With DFT (PBE), we obtain for MgO (Fm-3m) (-1.5% uniaxial strain along [110]) an average volume per atom of 9.5 Å³/atom. When unstrained MgO (Fm-3m) is measured, the volume is 9.33 Å³/atom (298 K, diffraction).
With EAM (force field), we obtain for rhombohedral Al3Pt2 (R-3m, #166) (remark: doubtful: it relaxed to a cell whose proportions differ from the given one's by over 8%) an average volume per atom of 15.6 Å³/atom.
With PET-OMAD-S (machine-learned potential), we obtain for gamma-Si3N4 (Fd-3m) (-0.8% biaxial strain in the (110) plane) an average volume per atom of 8.2 Å³/atom. Measurements on unstrained Si3N4 (P63/m) find a volume of 10.42 Å³/atom (diffraction).
Calculations on CdCl2-type NiCl2 (R-3m) (-1% biaxial strain in the (0001) plane) with PET-OMat-S+D3(BJ) (machine-learned potential) yield an average volume per atom of 19.1 Å³/atom. Experimentally, unstrained NiCl2 (R-3m) has a volume of 20.31 Å³/atom (diffraction).
With DFT (PBEsol), we obtain for hexagonal Hf7V (P-6m2, #187) (+1% biaxial strain in the (0001) plane) (remark: doubtful) an average volume per atom of 21.0 Å³/atom.
With DFT (PBEsol), we obtain for orthorhombic KYSn2O6 (Amm2, #38) (at 2.5 GPa) an average volume per atom of 12.9 Å³/atom.
With PET-MAD-S 1.6+D3(BJ) (machine-learned potential), we obtain for trigonal MoSeS (molybdenum sulfoselenide) (P-3m1, #164) (+2.4% biaxial strain in the (0001) plane) an average volume per atom of 20.1 Å³/atom.
Calculations on cubic Mo3ZnN (Pm-3m, #221) with DFT (PBE) yield an average volume per atom of 13.8 Å³/atom.
With RPBE, we obtain for tetragonal HfNi2Si2 (I4/mmm, #139) (+1% uniaxial strain along [001]) an average volume per atom of 13.9 Å³/atom.
With DFT (PBEsol), we obtain for hexagonal SiO2 (silicon(IV) oxide) (P6522, #179) (-0.75% uniaxial strain along [0001]) an average volume per atom of 18.2 Å³/atom. Measurements on unstrained SiO2 (P3221) find a volume of 13.03 Å³/atom (diffraction).
With rev-vdW-DF2, we obtain for CsRbNaScF6 (P42/mmc) an average volume per atom of 16.9 Å³/atom.
Calculations on trigonal CrCuSeTe (P3m1, #156) (-0.8% uniaxial strain along [0001]) with MACE-MPA-0 (machine-learned potential) yield an average volume per atom of 19.9 Å³/atom.
Calculations on rhombohedral Ti2PbSnO6 (R-3, #148) with DFT (PBEsol) yield an average volume per atom of 15.3 Å³/atom.
With PBE+D3(BJ)-ATM+SOC, we obtain for rhombohedral NaNbO3 (sodium metaniobate) (R3m, #160) (+1.5% biaxial strain in the (0001) plane) an average volume per atom of 12.8 Å³/atom. When unstrained NaNbO3 (Pbcm) is measured, the volume is 11.92 Å³/atom (diffraction).
Calculations on Sb2SeTe2 (R3m) (+1% uniaxial strain along [11-20]) with vdW-DF-cx yield an average volume per atom of 31.0 Å³/atom. In the lab, unstrained Sb2SeTe2 (R-3m) shows a volume of 30.32 Å³/atom (302 K, diffraction).
With rev-vdW-DF2, we obtain for monoclinic MnPSe3 (manganese selenophosphate) (C2/m, #12) an average volume per atom of 22.8 Å³/atom.